First-principles data

With PET-MAD-S 1.6 (machine-learned potential), we obtain for YSc₄N₅ (Immm) a bulk modulus B of 181 GPa.

With LDA, we obtain for K4SbTaO6 (P3) (remark: doubtful: it includes the strain energy of another functional's geometry) an enthalpy of formation of -2.15 eV atom⁻¹.

Calculations on In2GaAl3N6 (Cm) (+1.6% uniaxial strain along [010], other dimensions held) with GGA-PBEsol yield a mean nearest-neighbour (NN) spacing of 1.949 Å, a distance from indium to the closest atom in its first coordination shell of 2.093 Å and a maximum first-shell bond length around indium of 2.180 Å.

Calculations on TiO₂ (Pnma) ((001) plane strained biaxially by -1.5%) with GGA-PBE yield a calculated electronic band gap of 3.14 eV. Measurements on unstrained TiO2 (phase not stated) find a band gap of 3.2 eV.

Calculations on Sn₂GeSe₃ (P3̄m1) ((101̄0) plane strained biaxially by -1.5%) with GGA-PBE yield a volume of 25.8 Å³/atom.

Calculations on rock-salt SnP with GGA-PBE yield a DOS within ~0.2 eV of EF of 0.331 states/eV per atom and a ⟨vF⟩ of 13.51 10⁵ m/s.

With LDA, we obtain for AsTe (Fm3̄m) ((001) plane strained biaxially by -0.5%) a DOS within ~0.2 eV of EF of 0.503 states/eV per atom, a ⟨vF⟩ of 15.37 10⁵ m/s, a strain energy of 0.741 meV atom⁻¹ and a mean in-plane stress (negative in compression) of -0.892 GPa.

Calculations on tetragonal perovskite BaTiO₃ (shear strain of +3.6% between the [110] and [001] directions) with GW (G0W0@PBE) (remark: doubtful: the cells may differ in a second way, such as a distortion that only some of them made, so their differences needn't come from the stated change) yield a calculated electronic band gap of 3.71 eV. Experimentally, unstrained BaTiO3 (P4mm) has a band gap of 3.2 eV.

Calculations on Na3As-type Rb₃Sb with PBE0@PBE yield a calculated min. direct gap of 1.422 eV. When Rb3Sb (cubic, Li3Bi type, Fm-3m) is measured, the band gap is 1.0 eV (p-type).

Calculations on SrH₂ (Fm3̄m) with GGA-PBE yield a calculated electronic band gap of 0.90 eV.

With GGA-PBE, we obtain for Ba₃TaPb₂O₉ (P4/mmm) a volume of 16.2 Å³/atom.

Calculations on hexagonal-diamond Ge (P6₃/mmc) ((0001) plane strained biaxially by +1.2%) with GFN1-xTB (tight binding) yield a min. optical phonon freq. at Γ (imag. as negative) of 50.19 cm-1.